{"compound": "Hf3Ga5", "space_group": "Pmmm", "method": "r2SCAN", "E_f [eV/atom]": -0.47}
{"compound": "BaTa4O6", "space_group": "P4/mmm", "method": "HSE06", "remark": "doubtful: it includes the strain energy of another functional's geometry", "E_f [eV/atom]": -2.56}
{"compound": "ZrPdSi", "space_group": "P-62m", "method": "SG4", "electronic density of states near the Fermi level (within about 0.2 eV) [states/eV per atom]": 0.434}
{"compound": "In3GaTe2Se2", "space_group": "R3m", "method": "HSE06+D3", "calculated E_gap [eV]": 0.63}
{"compound": "C7H9N", "space_group": "C2/c", "system": "at 1.5 GPa", "method": "HSE06+D3", "calculated E_gap [eV]": 4.63}
{"compound": "AuAlSe2", "space_group": "I-42d", "method": "HSE06", "calculated E_gap [eV]": 1.10}
{"compound": "CsIBr6", "space_group": "C2/m", "method": "WC", "E_f [eV/atom]": -0.76}
{"compound": "Cs2AlInC4O12", "space_group": "P-1", "method": "HSE06", "calculated E_gap [eV]": 5.70}
{"compound": "C16H6N4O4", "space_group": "P2_1", "system": "at 4.5 GPa", "method": "HSE06+D3(BJ)", "volume per atom [Å³/atom]": 9.0, "experimental value": "C16H6N4O4 (P21) at ambient pressure: volume 10.83 Å³/atom (100 K, diffraction)"}
{"compound": "MgCu2O3", "space_group": "Cmmm", "method": "r2SCAN", "remark": "doubtful: it includes the strain energy of another functional's geometry", "E_f [eV/atom]": -1.26}
{"compound": "Ru2CoNiAl4", "space_group": "P4mm", "method": "PET-OMat-S (machine-learned potential)", "bulk modulus B0 [GPa]": 176}
{"compound": "LaPdMnGe2", "space_group": "I-4m2", "system": "ferromagnetic alignment", "method": "PBEsol", "magnetization M [Bohr magnetons per atom]": 0.73}
{"compound": "Ge2SnS2Te", "space_group": "P-3m1", "method": "r2SCAN", "volume per atom [Å³/atom]": 23.5}
{"compound": "SrTa2O6", "space_group": "P4/mmm", "system": "under biaxial strain of +1% in the (001) plane", "method": "HSE06", "volume per atom [Å³/atom]": 13.9, "experimental value": "unstrained SrTa2O6 (Pnma): volume 13.12 Å³/atom (diffraction)"}
{"compound": "RbAgBr3", "space_group": "I4/m", "system": "+3% [100] uniaxial strain", "method": "PET-MAD-S 1.6 (machine-learned potential)", "energy relative to the unstrained structure [meV/atom]": 1.036, "applied uniaxial stress (σ > 0 for tension) [GPa]": 0.378}
{"compound": "GdY2Zn6Al6", "space_group": "Fmmm", "method": "r2SCAN", "electronic density of states near the Fermi level (within about 0.4 eV) [states/eV per atom]": 0.260, "electron spin polarization in an energy window around EF [%]": -4.10, "largest on-site spin moment [μ_B]": 7.147}